compound, space group, system, method, remark, result, measured
antipolar orthorhombic (Pbca) Hf0.5Zr0.5O2 doped with 6.25 cat.% Ce, -, "epitaxial constraint: polar phase (111), biaxial strain +3%, orientation of lowest energy for this phase, 1 SQS, Hf15Zr15Ce2O64", HSE06 on r2SCAN+rVV10 geometries, not checked against measurements, highest filled level relative to the polar Pca21 film's (aligned at the anions) -0.03 eV; lowest empty level relative to the polar Pca21 film's (aligned at the anions) -0.10 eV, -
H-doped Σ7 (0001) twist grain boundary of hcp Ru, -, "interstitial, 2.26 solute atoms/nm²", r2SCAN + Landauer transport, this method missed its lab check on pure metals' clean boundaries; may not be converged, specific resistance added to the clean boundary's 0.014 fΩ m²; specific resistance 0.641 fΩ m²; mean electron reflection probability 51.9 %; Landauer conductance per area 0.8107 ×10¹⁵ S/m², -
reaction Ir(acac)3* → Ir(acac)2* + acac* on Ir(111) precovered with 1.2 acac per nm², -, "1.61 nm² cell, acac: acetylacetonate", harmonic transition-state theory on r2SCAN+rVV10//rev-vdW-DF2, "the same calculation in rev-vdW-DF2 missed its lab check on clean surfaces' barriers; the barrier may be far too high, as the path may not begin at the reactant's lowest pose; DFT didn't follow the whole path; may be too fast, as any rise to the separated fragments isn't counted", log10 of the forward rate constant in s⁻¹ (200 °C) -0.9; log10 of the forward rate constant in s⁻¹ (300 °C) 1.7; log10 of the forward rate constant in s⁻¹ (400 °C) 3.5, -
gaseous SiMe2(NEt2), -, name: (diethylamido)dimethylsilicon, ωB97M-V//ωB97X-D3(BJ), -, change in the cation's energy on relaxing from the neutral's geometry -1.07 eV; change in the anion's energy on relaxing from the neutral's geometry -0.68 eV, -
monoclinic hafnium(IV) oxide, -, "complex formed by copper in an interstitial position and a silicon atom occupying a hafnium lattice site, charge +3, C1 symmetry, local vibrational mode: the only one, mainly a stretch of O-Si", r²SCAN, may lie within the host's longitudinal optical band, share of the mode's kinetic energy (on an O 1.66 Å from the defect's Si) 0.62; share of the mode's kinetic energy (on the defect's Si) 0.27; share of the mode's kinetic energy (on an O 1.73 Å from the defect's Si) 0.02, -
V_O in amorphous In-Ga-O (In:Ga = 1:5 at. ratio), -, average over sites, HSE, a learned potential made the glass; not checked against measurements, "lowest single-hop barrier (charge +2, the vacancy moves) 0.70 eV", -
pristine W(110), -, "reaction thiophene → C4H3S* + H* (by C-H scission), 1.13 nm² surface unit cell", rev-vdW-DF2//r2SCAN+rVV10, not checked against measurements, reaction energy (from the separated reactants to the adsorbed products) -2.89 eV, -
P(CH3)2(ads) → PCH3(ads) + CH3(ads) on Cu(111), -, -, harmonic transition-state theory on rev-vdW-DF2, this method missed its lab check on barriers, "log10 of the forward rate constant in s⁻¹ (200 °C) -0.7; log10 of the forward rate constant in s⁻¹ (300 °C) 1.7; log10 of the forward rate constant in s⁻¹ (400 °C) 3.3; log10 of the backward rate constant in s⁻¹ (300 °C, per site at unit coverages) 6.1", -
"monoclinic (P21/c) ZrO2 with Gd on 6.25% of the cation sites, Si on 3.12% of the cation sites and compensating vacancies on 1.56% of the O sites", -, "stress-free, one quasi-random Zr29Gd2SiO63 cell", HSE, not checked against measurements, mean optical permittivity 4.39, -
β-carborundum, -, "calcium atom occupying a silicon lattice site, q = -1, spin S = 1/2", GGA-PBEsol, "from a small supercell, whose images affect the defect strongly; sensitive to a small gap between the defect's levels", stretching force constant between Ca and C (the nearest C) 8.6 eV/Å²; stretching force constant between Ca and C (the 2nd to 4th nearest C) 9.5 eV/Å², -
zinc blende gallium monoarsenide, -, "complex formed by an oxygen atom occupying an arsenic lattice site and a boron atom occupying a gallium lattice site, charge -1, atom: O with 1 B at 1.31 Å and 1 Ga at 1.97 Å, part of the defect", r2SCAN ΔSCF, such values missed their lab check; one k-point can split like atoms by about 0.3 eV, core-level O 1s binding-energy shift (relative to O on As's site at charge +1) -0.18 eV; initial-state part of the O 1s shift (relative to O on As's site at charge +1) -0.96 eV; final-state (screening) part of the O 1s shift (relative to O on As's site at charge +1) 0.78 eV, -
molybdenum (Mo), "Im-3m, cubic", "(110)-oriented surface, no reconstruction", RPBE on rescaled PBEsol geometries, not checked against measurements, work function 4.38 eV, work function 4.95 eV ((110) face)